First-principles data

formula & space group & system & theory & remark & result & lab value \\
\hline
ZnCs4PAs & #160 & - & HSE06@PBE & - & calculated band-gap energy 1.40 eV & - \\
PbGe2 & P-3m1 & - & GGA-PBEsol & - & heat of formation 0.22 eV/atom & - \\
FeLa2NaO6 & #148 & - & HSE & - & net spin moment 0.30 μB/atom & - \\
tantala & #65 & - & GW (G0W0 from PBEsol) & - & calculated band-gap energy 3.53 eV & Ta2O5 (phase not stated): band gap 3.9 eV \\
Cs4HFBr2 & #65 & under biaxial strain of -1.2% in the (010) plane & GGA-PBE & - & strain energy 0.976 meV atom⁻¹; average in-plane stress (tensile positive) -0.307 GPa & - \\
InGaSSe & - & sheet & GLLB-SC & - & m_h* (harmonic average over directions) 2.945 mₑ & - \\
Ta3VO10 & Pm & -1.5% biaxial strain in the (100) plane & GGA-PBEsol & - & calculated E_g^dir 1.790 eV & - \\
AlIn2NAs2 & #156 & - & PET-MAD-S 1.6 (machine-learned potential) & - & isotropic shear modulus μ (Hill approximation) 34.26 GPa; Young's modulus E in the Hill approximation 89.26 GPa; C11 123.4 GPa; C12 48.51 GPa; C13 44.70 GPa; C33 158.7 GPa & - \\
SnZnPbSe4 & #82 & uniaxial [001] strain of +2% & PET-OMAD-S (machine-learned potential) & - & strain energy 0.835 meV atom⁻¹; uniaxial stress (tension positive) 0.461 GPa & - \\
CoNiAl2 & P21 & -3% uniaxial strain along [100], other dimensions held & PET-OMat-S (machine-learned potential) & - & strain energy 9.697 meV atom⁻¹; uniaxial stress (tension positive) -8.765 GPa & - \\
Ti2BiLiO6 & #146 & under biaxial strain of +2% in the (0001) plane & GGA-PBE & - & calculated band-gap energy 2.86 eV & - \\
ZrHfCaBaO6 & #216 & - & MACE-MPA-0 (machine-learned potential) & - & heat of formation -3.38 eV/atom & - \\
Nb5As4 & #87 & - & LDA & doubtful: it includes the strain energy of another functional's geometry & heat of formation -0.64 eV/atom & - \\
CaZn2P2 & P-3m1 & -1.5% biaxial strain in the (10-10) plane & GGA-PBEsol & - & c-axis lattice parameter 6.634 Å; ρ_calc 4.267 g/cm^3; mean NN distance 2.487 Å; shortest P–neighbor distance in the first coordination shell 2.393 Å; distance from phosphorus to the furthest atom in its first coordination sphere 2.478 Å; strain perpendicular to the (10-10) plane 0.764 % & unstrained CaZn2P2 (trigonal P-3m1 Zintl phase): a = 4.038, c = 6.836 Å (powder X-ray diffraction refinement) \\
chalcopyrite NaPN2 & I-42d & -0.8% biaxial strain in the (001) plane & PBE0@PBE & - & calculated band-gap energy 6.87 eV & - \\
titania & #180 & - & rSCAN & doubtful & m_h* (harmonic average over directions) 1.735 mₑ & TiO2 (anatase, I41/amd): hole mass 0.8 m_e (298 K) \\
C36 NbCo2 & P63/mmc & +2.4% uniaxial strain along [1-100] & r²SCAN & - & mean atomic volume 12.5 Å3/atom & unstrained NbCo2 (Fd-3m): volume 12.95 Å³/atom (diffraction) \\
GaInTe2 & - & 2D sheet & GLLB-SC & - & m_h* (harmonic average over directions) 2.430 mₑ & - \\
Sn2SSe & #123 & pressure: 2 GPa & PET-MAD-S 1.6 (machine-learned potential) & - & mean atomic volume 25.2 Å3/atom & - \\
ScInN2 & #156 & - & r2SCAN+rVV10 & - & mean atomic volume 14.9 Å3/atom & - \\
HfGeO4 & Cmmm & - & TPSS & - & m_h* (harmonic average over directions) 1.672 mₑ & - \\
AlGa2BN4 & #160 & - & PET-OMat-S (machine-learned potential) & - & lowest ω_opt(Γ) (< 0 if imaginary) 102.7 cm^-1 & - \\
AuBSi & #194 & - & GGA-PBEsol & - & heat of formation 0.46 eV/atom & - \\
FeOsLi2N6 & #148 & pressure: 16 GPa & r2SCAN+rVV10 & - & net spin moment 0.00 μB/atom & - \\
TiLi5P3 & #15 & - & GGA-PBE & - & effective mass of electrons 0.63 mₑ & - \\
Be4I5Br3 & P1 & at 0.5 GPa & HSE06@PBE & - & calculated E_g^dir 5.204 eV & - \\
Mn3CdSe4 & #156 & under biaxial strain of +0.8% in the (0001) plane & optB86b-vdW+U & - & net spin moment 1.88 μB/atom & - \\
Pt2Ni6GeSi7 & Pm & -1% biaxial strain in the (001) plane & LDA & - & density of states within about 0.4 eV of the Fermi energy 0.315 states/eV per atom & - \\
LaTaP2Cl2 & R-3m & - & GGA-PBEsol & - & mean atomic volume 22.1 Å3/atom & - \\
Te & Pm-3m & - & r2SCAN+D3(BJ) & - & density of states within about 0.4 eV of the Fermi energy 0.552 states/eV per atom; relative energy vs. the P3121 polymorph 63.48 meV atom⁻¹ & - \\
CuAuO2 & #166 & - & PBEsol+SOC & - & density of states within about 0.2 eV of the Fermi energy 0.509 states/eV per atom; Fermi velocity averaged over the Fermi surface 2.967 10⁵ m/s & - \\
GaScN2 & #123 & - & GGA-PBE & without LO-TO splitting & ω_max(Γ) 514 cm^-1 & - \\